DFT-PBEsol run on Fe6SnTl [P4/mmm], FM state finished: unit-cell edge length a = 4.155 Å, lattice constant c = 6.142 Å, density = 10.31 g cm⁻³, ⟨d_NN⟩ = 2.573 Å
DFT-PBEsol run on KRbSe5 [Cm] finished: unit-cell edge length a = 10.52 Å, b = 8.376 Å, lattice constant c = 5.139 Å, density = 4.300 g cm⁻³, ⟨d_NN⟩ = 2.709 Å, lattice angle β of the conventional cell = 117.6 °
DFT-r2SCAN run on La2Ni2SnSiAs2 [P4mm] finished: unit-cell edge length a = 4.208 Å, lattice constant c = 9.797 Å, density = 6.622 g cm⁻³, ⟨d_NN⟩ = 2.575 Å, shortest center-to-vertex distance in the Sn coordination polyhedron = 2.507 Å, largest Sn–ligand distance in the first coordination shell = 2.637 Å
HSE06+D3 run on H3LiO2 [C2/m], -0.75% isotropic strain within the (001) plane finished: unit-cell edge length a = 7.216 Å, b = 8.131 Å, lattice constant c = 3.128 Å, density = 1.608 g cm⁻³, ⟨d_NN⟩ = 1.146 Å, shortest center-to-vertex distance in the O coordination polyhedron = 0.966 Å; vs experiment: H3LiO2 (C2/m): a = 7.37, b = 8.26, c = 3.19 Å (diffraction, on the paper's own axes); unstrained H3LiO2 (monoclinic, C2/m): density = 1.51 g/cm³
r2SCAN+D3(BJ) run on Mo2ReS4Se2 [Cm], -0.75% isotropic strain within the (001) plane finished: unit-cell edge length a = 12.49 Å, b = 3.214 Å, lattice constant c = 9.668 Å, density = 6.605 g cm⁻³, ⟨d_NN⟩ = 2.413 Å, shortest center-to-vertex distance in the Se coordination polyhedron = 2.528 Å
DFT-r2SCAN run on Mg3O8V2Zn [R-3m], +2.4% strain applied along the [0001] axis finished: unit-cell edge length a = 5.881 Å, lattice constant c = 14.69 Å, density = 4.168 g cm⁻³, ⟨d_NN⟩ = 1.897 Å, shortest center-to-vertex distance in the Zn coordination polyhedron = 2.101 Å, largest Zn–ligand distance in the first coordination shell = 2.101 Å
DFT-r2SCAN run on phi-AgIn2 [I4/mcm], -1.5% strain applied along the [001] axis (remark: doubtful: the k-mesh, or the interpolation on it, may be too coarse) finished: unit-cell edge length a = 6.891 Å, lattice constant c = 5.649 Å, shortest center-to-vertex distance in the Ag coordination polyhedron = 2.825 Å; vs experiment: unstrained AgIn2 (CuAl2 type, I4/mcm): a = 6.883, c = 5.615 Å
DFT-PBEsol run on ordered Hf0.5Ti0.5O2 [P-421m], -1.6% isotropic strain within the (001) plane finished: unit-cell edge length a = 4.628 Å, lattice constant c = 6.215 Å, density = 7.243 g cm⁻³, ⟨d_NN⟩ = 1.966 Å, shortest center-to-vertex distance in the Ti coordination polyhedron = 1.947 Å, largest Ti–ligand distance in the first coordination shell = 1.967 Å; vs experiment: unstrained Hf0.5Ti0.5O2 (Pbcn): density = 7.21 g/cm³
DFT-r2SCAN run on YCu2AlCd [I4mm], at 5 GPa finished: unit-cell edge length a = 4.283 Å, lattice constant c = 9.692 Å, density = 6.640 g cm⁻³, ⟨d_NN⟩ = 2.536 Å, mean Cd-site bond distance (CN = 5) = 2.532 Å
DFT-r2SCAN run on FeGaMn6O2 [Fm-3m] finished: unit-cell edge length a = 8.015 Å, density = 6.285 g cm⁻³, ⟨d_NN⟩ = 2.170 Å
DFT-r2SCAN run on gamma-Cu3Sn, under an applied pressure of 8 GPa finished: unit-cell edge length a = 5.976 Å, density = 9.628 g cm⁻³, ⟨d_NN⟩ = 2.588 Å, shortest center-to-vertex distance in the Sn coordination polyhedron = 2.588 Å, largest Sn–ligand distance in the first coordination shell = 2.588 Å, relative volume change = -5.375 %; vs experiment: Cu3Sn (D0_3, Fm-3m) at ambient pressure: a = 6.117 Å; Cu3Sn (orthorhombic Cu3Ti type, Pmmn) at ambient pressure: density = 8.9 g/cm³
DFT-r2SCAN run on Nb15Ti [Pm-3m] finished: unit-cell edge length a = 6.598 Å, density = 8.333 g cm⁻³, ⟨d_NN⟩ = 2.850 Å, shortest center-to-vertex distance in the Ti coordination polyhedron = 2.870 Å, largest Ti–ligand distance in the first coordination shell = 2.870 Å
DFT-r2SCAN run on Cd6HgTe7 [R3m] finished: unit-cell edge length a = 4.642 Å, lattice constant c = 79.48 Å, density = 5.940 g cm⁻³, ⟨d_NN⟩ = 2.840 Å
DFT-r2SCAN run on Al2MoNbTi [P-1], -1% strain applied along the [001] axis finished: unit-cell edge length a = 5.311 Å, b = 5.319 Å, lattice constant c = 6.837 Å, density = 6.005 g cm⁻³, ⟨d_NN⟩ = 2.651 Å, shortest center-to-vertex distance in the Al coordination polyhedron = 2.606 Å
DFT-HSE06 run on Ba3CaHf2O8 [P-3m1] finished: unit-cell edge length a = 6.145 Å, lattice constant c = 7.690 Å, density = 6.187 g cm⁻³, ⟨d_NN⟩ = 2.093 Å
DFT-PBEsol run on NbFe2Co8 [C2/m] finished: unit-cell edge length a = 12.73 Å, b = 3.518 Å, lattice constant c = 5.625 Å, density = 9.269 g cm⁻³, ⟨d_NN⟩ = 2.415 Å, lattice angle β of the conventional cell = 105.9 °
DFT-r2SCAN run on In3O6Sn2Ti [C2/m] finished: unit-cell edge length a = 13.32 Å, b = 9.683 Å, lattice constant c = 5.643 Å, density = 6.689 g cm⁻³, ⟨d_NN⟩ = 2.108 Å, lattice angle β of the conventional cell = 98.15 °
rVV10 run on C18H12N2Se2 [P-1], under an applied pressure of 4 GPa finished: unit-cell edge length a = 3.294 Å, b = 7.745 Å, lattice constant c = 12.48 Å, density = 2.229 g cm⁻³, ⟨d_NN⟩ = 1.197 Å, shortest center-to-vertex distance in the C coordination polyhedron = 1.084 Å
DFT-r2SCAN run on TiNb3CrN5 [Imm2] finished: unit-cell edge length a = 3.058 Å, b = 4.328 Å, lattice constant c = 15.41 Å, density = 7.304 g cm⁻³, ⟨d_NN⟩ = 2.137 Å
HSE06+D3 run on InSbSe3 [Cmc21] finished: unit-cell edge length a = 3.929 Å, b = 19.97 Å, lattice constant c = 6.844 Å, density = 5.856 g cm⁻³, ⟨d_NN⟩ = 2.708 Å; vs experiment: InSbSe3 (α, orthorhombic): density = 6.16 g/cm³
HSE06+D3 run on α-perfluoromethane, under an applied pressure of 3 GPa (remark: doubtful: the pseudopotential, basis or grid may have caused an error) finished: unit-cell edge length a = 8.028 Å, b = 3.983 Å, lattice constant c = 7.745 Å, density = 2.691 g cm⁻³, relative volume change = -17.81 %; vs experiment: CF4 (C2/c): a = 8.435, b = 4.32, c = 8.48 Å (diffraction, on the paper's own axes)
DFT-HSE06 run on Mg2SiS4 [P-3m1], +2% uniaxial strain along [11-20] finished: unit-cell edge length a = 7.349 Å, lattice constant c = 5.926 Å, density = 2.422 g cm⁻³, ⟨d_NN⟩ = 2.257 Å, shortest center-to-vertex distance in the Mg coordination polyhedron = 2.554 Å, largest Mg–ligand distance in the first coordination shell = 2.743 Å
DFT-r2SCAN run on Sr4Ni3PdIn4 [Pm], -1% biaxial strain in the (010) plane finished: unit-cell edge length a = 7.452 Å, b = 4.561 Å, lattice constant c = 8.295 Å, density = 6.434 g cm⁻³, ⟨d_NN⟩ = 2.848 Å, shortest center-to-vertex distance in the In coordination polyhedron = 2.661 Å
DFT-r2SCAN run on Ge3STe2 [Cm] finished: unit-cell edge length a = 7.778 Å, b = 4.068 Å, lattice constant c = 9.876 Å, density = 5.381 g cm⁻³, ⟨d_NN⟩ = 2.634 Å, lattice angle β of the conventional cell = 93.67 °